Calculated properties

Within r²SCAN, Lu5Bi3 (space group P63/mcm) is found to have a calculated electronic band gap of 0.00 eV.
HgBrCl (space group Pnma) was studied in r²SCAN+D4, where its calculated electronic band gap equals 2.87 eV.
AgAlSiS4 (space group I-4) was studied in r²SCAN, where its calculated electronic band gap equals 2.97 eV.
Fe6Co9Cu (space group P4/mmm) was studied in r²SCAN, where its calculated electronic band gap equals 0.00 eV.
CsCu2As (space group Fd-3m) was studied in HSEsol, where its calculated electronic band gap equals 1.95 eV.
CoCr2O5 (space group C2/c) was studied in GGA-PBE, where its calculated electronic band gap equals 0.00 eV.
LiInS2 (space group Pna21) was studied in HSE, where its calculated electronic band gap equals 3.35 eV. In experiments on it, the band gap is 3.72 eV (orthorhombic wurtzite-type (beta-NaFeO2 type), single crystal, 80 K, optical absorption edge).
Within GGA-PBE, SmIr4B4 (space group P42/n) (remark: 4f levels left out) is found to have a calculated electronic band gap of 0.00 eV.
Within HSE, KTaSe3 (space group P21) is found to have a calculated electronic band gap of 0.19 eV.
LiFeSe2 (space group Pc) was studied in HSE, where its calculated electronic band gap equals 1.56 eV.
Within r²SCAN+U, KNiP3O9 (space group R3) is found to have a calculated electronic band gap of 5.08 eV.
Within PBE0, rock-salt NaCl (space group Fm-3m) is found to have a calculated electronic band gap of 7.18 eV. Measurements on it find a band gap of 8.5 eV (NaCl structure, approximate value).
Within r²SCANh, Cu3PSe2S2 (space group Pmn21) is found to have a calculated electronic band gap of 1.57 eV.
Ag3HgF3 (space group R3m) was studied in HSE, where its calculated electronic band gap equals 2.26 eV.
Cs2PdCl2F4 (space group I4/mmm) was studied in r²SCAN, where its calculated electronic band gap equals 1.83 eV.
KCuMnSe2 (space group Cccm) was studied in r²SCAN+rVV10, where its calculated electronic band gap equals 1.87 eV.
Ta5ReSe3 (space group Pmmn) was studied in r²SCAN+rVV10, where its calculated electronic band gap equals 0.00 eV.
BiCuTeBr2 (space group R3m) was studied in HSEsol, where its calculated electronic band gap equals 1.59 eV.
AlPO4 (space group P63mc) was studied in HSE, where its calculated electronic band gap equals 7.13 eV. Experimentally, AlPO4 (phase not stated) has an optical gap of 8.1 eV.
NaMnSbO4 (space group Imma) was studied in r²SCAN+U, where its calculated electronic band gap equals 1.41 eV.
CdAs2Te2 (space group C2221) was studied in HSE, where its calculated electronic band gap equals 1.28 eV.
Within HSE, Ge4TeSe3 (space group Pm) is found to have a calculated electronic band gap of 0.32 eV.
Within HSE, Cs3CuPb2Ge2 (space group Pmmn) is found to have a calculated electronic band gap of 0.95 eV.
Within r²SCAN+U, Na3MoCl6 (space group P-31c) is found to have a calculated electronic band gap of 3.90 eV.
Within HSE, TlTaS3 (space group P63mc) is found to have a calculated electronic band gap of 0.65 eV. As measured, TlTaS3 (Pnma) has an optical gap of 0.78 eV (at an unstated temperature).
Within r²SCAN+rVV10, GePN3 (space group Cc) is found to have a calculated electronic band gap of 4.40 eV.
Pb2AlCl7 (space group Pmn21) was studied in r²SCAN+rVV10, where its calculated electronic band gap equals 4.27 eV.
CsHSO4·H2O (space group P21) was studied in HSE, where its calculated electronic band gap equals 7.32 eV.
BaAu2SnSe4 (space group I222) was studied in DD-r²SCANH with spin-orbit coupling, where its calculated electronic band gap equals 1.44 eV.
Within HSE, ZnBeGe2N4 (space group P-42m) is found to have a calculated electronic band gap of 3.57 eV.
KMn2O4 (space group P1) was studied in r²SCAN+U, where its calculated electronic band gap equals 0.75 eV.
Within HSE, Bi2S3 (space group Pnma) is found to have a calculated electronic band gap of 1.62 eV. Experimentally, Bi2S3 (Pnma) has a band gap of 1.3 eV (298 K).